First-principles data

- TiO2 (Fd-3m, No. 227): DFT-PBEsol density 1.826 g/cm³, mean distance to the nearest neighbour 1.806 Å, lattice constant a 8.344 Å, mean distance from the Ti site to its 4 nearest neighbours 1.806 Å [experimental value: TiO2 (phase not stated): density = 4.17 g/cm³]
- MgGe2ZrO5 (P3m1, No. 156): r2SCAN+rVV10 density 4.163 g/cm³, mean distance to the nearest neighbour 2.018 Å, lattice constant a 3.206 Å, mean distance from the Zr site to its 6 nearest neighbours 2.095 Å
- Ga4NAs3 (R3m, No. 160): DFT-PBE density 5.189 g/cm³, mean distance to the nearest neighbour 2.293 Å, lattice constant a 3.884 Å, lattice constant c 38.04 Å, mean distance from the N site to its 4 nearest neighbours 2.214 Å
- Mg5S4Se (R3m, No. 160): DFT-PBE density 2.295 g/cm³, mean distance to the nearest neighbour 2.475 Å, lattice constant a 4.072 Å, lattice constant c 49.68 Å, mean distance from the Mg site to its 4 nearest neighbours 2.491 Å
- NbMo (Pm-3m): DFT-PBEsol density 9.646 g/cm³, mean distance to the nearest neighbour 2.764 Å, lattice constant a 3.192 Å, mean distance from the Nb site to its 8 nearest neighbours 2.764 Å
- tetragonal BiOI: PBE+D3(BJ) density 8.005 g/cm³, mean distance to the nearest neighbour 2.692 Å, lattice constant a 4.001 Å, lattice constant c 9.119 Å, mean distance from the Bi site to its 4 nearest neighbours 2.353 Å [experimental value: density = 7.92 g/cm³ (tetragonal, 298 K), a = 3.99, c = 9.21 Å (powder, 295 K, X-ray diffraction)]
- MgPbO2 (P4mm, No. 99): PBE+D3(BJ) density 6.521 g/cm³, mean distance to the nearest neighbour 2.105 Å, lattice constant a 3.998 Å, lattice constant c 4.199 Å, mean distance from the Pb site to its 4 nearest neighbours 2.351 Å
- Co2NiSn (F-43m, No. 216): DFT-PBEsol density 9.747 g/cm³, mean distance to the nearest neighbour 2.537 Å, lattice constant a 5.860 Å, mean distance from the Co site to its 8 nearest neighbours 2.537 Å
- PbTaCSn (R3m, No. 160): r2SCAN+rVV10 density 10.09 g/cm³, mean distance to the nearest neighbour 2.309 Å, lattice constant a 3.353 Å, lattice constant c 52.62 Å, mean distance from the Ta site to its first shell of neighbours 2.038 Å
- AlB3P4 (Pmm2, No. 25): PBE+D3(BJ) density 2.245 g/cm³, mean distance to the nearest neighbour 1.912 Å, lattice constant a 3.343 Å, lattice constant b 6.790 Å, lattice constant c 5.973 Å, mean distance from the P site to its first shell of neighbours 1.913 Å
- NiAs-type PtSn (P63/mmc): DFT-PBEsol density 13.01 g/cm³, mean distance to the nearest neighbour 2.731 Å, lattice constant a 4.124 Å, lattice constant c 5.441 Å, mean distance from the Sn site to its 6 nearest neighbours 2.742 Å [experimental value: density = 13.18 g/cm³ (niggliite, nickeline group), a = 4.1, c = 5.432 Å (niggliite)]
- Sb2POI (P4/nmm, No. 129): DFT-PBEsol density 5.429 g/cm³, mean distance to the nearest neighbour 2.581 Å, lattice constant a 3.897 Å, lattice constant c 16.81 Å, mean distance from the I site to its 9 nearest neighbours 3.474 Å
- Ca3Zn2O5 (R-3m, No. 166): DFT-PBEsol density 4.652 g/cm³, mean distance to the nearest neighbour 2.254 Å, lattice constant a 3.254 Å, lattice constant c 38.64 Å, mean distance from the Ca site to its 6 nearest neighbours 2.330 Å
- AuGaH4 (Cmmm): rev-vdW-DF2 density 6.506 g/cm³, mean distance to the nearest neighbour 1.609 Å, lattice constant a 5.604 Å, lattice constant b 7.193 Å, lattice constant c 3.428 Å, mean distance from the Ga site to its 2 nearest neighbours 1.557 Å
- TiMoSe2S2 (P-6m2): PBE+D3(BJ) density 5.335 g/cm³, mean distance to the nearest neighbour 2.475 Å, lattice constant a 3.273 Å, lattice constant c 12.27 Å, mean distance from the Ti site to its 6 nearest neighbours 2.521 Å
- AuMn (Pm-3m, No. 221): DFT-PBEsol (remark: not the ground state) density 13.35 g/cm³, mean distance to the nearest neighbour 2.730 Å, lattice constant a 3.153 Å, mean distance from the Mn site to its 8 nearest neighbours 2.730 Å [experimental value: a = 3.255 Å (β, CsCl type)]